Simulation summary

In experiments on Sc2O3 (Ia-3), the longitudinal speed of sound is 8.8 km/s (at room temperature, by ultrasonic pulse-echo, on a polycrystal) and the transverse speed of sound is 4.8 km/s (at room temperature, by ultrasonic pulse-echo, on a polycrystal). Calculations on B-type scandium sesquioxide with r²SCAN yield a bulk over shear modulus of 2.24, a longitudinal sound speed of 8.55 km/s, a transverse sound speed of 4.53 km/s, a mean sound speed of 5.06 km/s, a Debye temperature of 676 K and a minimum lattice thermal conductivity of 2.0 W/(m K). Calculations on As2MgTe4 [R-3m] with r2SCAN+rVV10 yield a distance to the next valence band of 0.11 eV.